| Compound | Space group | Case | Theory | Remark | Result | experiment |
|---|---|---|---|---|---|---|
| Cd5HgS4Te2 | P1 | neutral Cd interstitial, 24-atom cell | HSE06 | - | computed maximum bandgap in the neighbourhood of the Fermi energy 1.093 eV; computed occupied-unoccupied gap 1.093 eV | - |
| Rb4K8Tl4SeCl15 | Cm | - | Hartree-Fock | doubtful | computed maximum bandgap in the neighbourhood of the Fermi energy 7.331 eV | - |
| Rb4Zn2PbSn | Amm2 | - | PBE0 | - | computed maximum bandgap in the neighbourhood of the Fermi energy 1.493 eV; computed occupied-unoccupied gap 1.493 eV | - |
| K2CuP | Cmcm | neutral antisite copper on the phosphorus sublattice (Cu_P), periodic cell with 32 atoms | DD-RSH-CAM | - | computed maximum bandgap in the neighbourhood of the Fermi energy 0.897 eV; computed occupied-unoccupied gap 0.514 eV | - |
| B4 MgSe | - | phosphorus replacing selenium (P_Se), sublattice concentration 1/24 | r2SCAN+rVV10 | - | computed maximum bandgap in the neighbourhood of the Fermi energy 2.207 eV; computed occupied-unoccupied gap 0.834 eV | undoped MgSe (zincblende, F-43m): band gap = 4.0 eV |
| wurtz-stannite MgCu2SiS4 | - | germanium replacing magnesium (Ge_Mg), sublattice concentration 1/4 | r2SCAN+rVV10 | - | computed maximum bandgap in the neighbourhood of the Fermi energy 1.972 eV; computed occupied-unoccupied gap 1.972 eV | undoped MgCu2SiS4 (Pmn21): band gap = 3.2 eV (powder, UV/Vis/NIR diffuse reflectance) |
| majindeite (Mg2Mo3O8) | - | - | WC | doubtful: this method may have relaxed the cell to another structure than the given one | computed maximum bandgap in the neighbourhood of the Fermi energy 0.837 eV; computed occupied-unoccupied gap 0.837 eV | - |
| BeAg2SiS4 | I-4 | germanium replacing silicon (Ge_Si), sublattice concentration 1/5 | HISS | - | computed maximum bandgap in the neighbourhood of the Fermi energy 3.707 eV; computed occupied-unoccupied gap 3.707 eV | - |
| Ga3Al3PSb5 | Pmm2 | - | HSE06 | - | computed maximum bandgap in the neighbourhood of the Fermi energy 1.067 eV; computed occupied-unoccupied gap 1.067 eV | - |
| CoFCl | - | two-dimensional structure | HSE06 | - | computed maximum bandgap in the neighbourhood of the Fermi energy 3.540 eV; computed occupied-unoccupied gap 3.540 eV; largest on-site spin moment 2.694 μB | - |
| SnSiGe2 | Pmc21 | - | HSEsol | - | computed maximum bandgap in the neighbourhood of the Fermi energy 0.379 eV; computed occupied-unoccupied gap 0.379 eV | - |
| Zn3Si3WO12 | R3 | - | HSE06 | - | computed maximum bandgap in the neighbourhood of the Fermi energy 5.433 eV; computed occupied-unoccupied gap 5.433 eV | - |